Simulation summary

DFT (PBEsol) run on MnCo2Sn (P4/mmm) finished: D(E) averaged from about 0.4 eV below to about 0.4 eV above E_F = 0.563 states/eV per atom, degree of spin polarisation around E_F = 30.46 %, G_Hill = 86.84 GPa, Young's modulus E in the Hill approximation = 226.1 GPa, elastic stiffness constant C11 = 312.4 GPa, elastic stiffness constant C12 = 89.49 GPa
r2SCAN-L run on antiperovskite AlCLu₃ finished: D(E) averaged from about 0.4 eV below to about 0.4 eV above E_F = 0.264 states/eV per atom
revTPSS run on AgLa₂Pb (Fm3̄m, No. 225) (remark: doubtful: the average over energy may be far from the value at the Fermi level itself, and can even change the other way) finished: D(E) averaged from about 0.4 eV below to about 0.4 eV above E_F = 0.844 states/eV per atom
HSE06 hybrid DFT run on Cu₄Pd₃Pt₃ (P2/c, No. 13), 2:2 superlattice finished: D(E) averaged from about 0.4 eV below to about 0.4 eV above E_F = 0.562 states/eV per atom
SCAN+rVV10 run on rhombohedral Bi (R3̄m, No. 166) finished: D(E) averaged from about 0.4 eV below to about 0.4 eV above E_F = 0.189 states/eV per atom
DFT-LDA run on CdMo₃ (Pm3̄n, No. 223) (remark: doubtful: the average over energy may be far from the value at the Fermi level itself, and can even change the other way) finished: D(E) averaged from about 0.4 eV below to about 0.4 eV above E_F = 0.652 states/eV per atom
r2SCAN+D3(BJ) run on NbSTa (P2₁/m, No. 11), 2:2 superlattice finished: D(E) averaged from about 0.4 eV below to about 0.4 eV above E_F = 0.511 states/eV per atom
DFT-LDA run on Ir₂Mg₂TiVZn₂ (P4̄m2, No. 115), 1:1 superlattice finished: D(E) averaged from about 0.4 eV below to about 0.4 eV above E_F = 0.598 states/eV per atom, G_Hill = 52.09 GPa, Young's modulus E in the Hill approximation = 141.6 GPa, ν (Hill average) = 0.359, longitudinal wave speed c_L in a polycrystal = 4.924 km s⁻¹, v_t (polycrystal) = 2.308 km s⁻¹
r2SCAN+rVV10 run on Hf₃PdPtZr₃ (R3, No. 146), 1:1 superlattice finished: D(E) averaged from about 0.4 eV below to about 0.4 eV above E_F = 1.034 states/eV per atom
TASK run on CuPdSe₂Te₂ (P2, No. 3), 4:4 superlattice finished: D(E) averaged from about 0.4 eV below to about 0.4 eV above E_F = 0.417 states/eV per atom
DFT (PBEsol) run on TeZr (P6̄m2, No. 187) finished: D(E) averaged from about 0.4 eV below to about 0.4 eV above E_F = 0.259 states/eV per atom
HSE06 hybrid DFT run on Ag₂AsS₂Se₂Sn (P1, No. 1), 1:1 superlattice finished: D(E) averaged from about 0.4 eV below to about 0.4 eV above E_F = 0.317 states/eV per atom
LAK run on Pd₅Ta (C2/m, No. 12) finished: D(E) averaged from about 0.4 eV below to about 0.4 eV above E_F = 0.484 states/eV per atom
r2SCAN meta-GGA run on FeRuSi₄ (Pmma, No. 51), 2:2 superlattice finished: D(E) averaged from about 0.4 eV below to about 0.4 eV above E_F = 0.340 states/eV per atom
WC run on MoRuSi (P6̄m2, No. 187) finished: D(E) averaged from about 0.4 eV below to about 0.4 eV above E_F = 0.479 states/eV per atom
MS-B86bl run on TaTiSi2 (P21/m), 4 + 4 superlattice finished: D(E) averaged from about 0.4 eV below to about 0.4 eV above E_F = 0.490 states/eV per atom
r2SCAN meta-GGA run on NbPtSi (Pnma, No. 62) finished: D(E) averaged from about 0.4 eV below to about 0.4 eV above E_F = 0.526 states/eV per atom
HSE03 run on Cd₃Co₂Mg₄Zn₃ (R3̄m, No. 166), 1:1 superlattice finished: D(E) averaged from about 0.4 eV below to about 0.4 eV above E_F = 0.252 states/eV per atom, degree of spin polarisation around E_F = -17.87 %, largest local spin magnetic moment μ_spin = 1.922 Bohr magnetons
DFT (PBEsol) run on Zr2CuAsP (P3m1), 4 + 4 superlattice finished: D(E) averaged from about 0.4 eV below to about 0.4 eV above E_F = 0.456 states/eV per atom
HSE06 hybrid DFT run on AsSU (P4/nmm, No. 129) finished: D(E) averaged from about 0.4 eV below to about 0.4 eV above E_F = 0.392 states/eV per atom, degree of spin polarisation around E_F = 57.78 %, largest local spin magnetic moment μ_spin = 2.285 Bohr magnetons; vs expt.: ordered moment 1.24 μB (for U, 4 K, neutron powder diffraction)
DFT-LDA run on Fe₃IrTi₄ (P4/mmm, No. 123) finished: D(E) averaged from about 0.4 eV below to about 0.4 eV above E_F = 0.841 states/eV per atom, degree of spin polarisation around E_F = 6.39 %, G_Hill = 80.25 GPa, Young's modulus E in the Hill approximation = 215.9 GPa, elastic stiffness constant C11 = 369.1 GPa, elastic stiffness constant C12 = 140.1 GPa
DFT-LDA run on Au₂CoNi₂ (I4mm, No. 107) finished: D(E) averaged from about 0.4 eV below to about 0.4 eV above E_F = 1.188 states/eV per atom, degree of spin polarisation around E_F = -54.03 %, largest local spin magnetic moment μ_spin = 1.654 Bohr magnetons
r2SCAN+rVV10 run on PdPtZr₆ (Pm3̄, No. 200) finished: D(E) averaged from about 0.4 eV below to about 0.4 eV above E_F = 1.057 states/eV per atom
AM05 run on ZrTiPt2Ni2Cd2 (P-4m2), 2 + 2 superlattice finished: D(E) averaged from about 0.4 eV below to about 0.4 eV above E_F = 0.742 states/eV per atom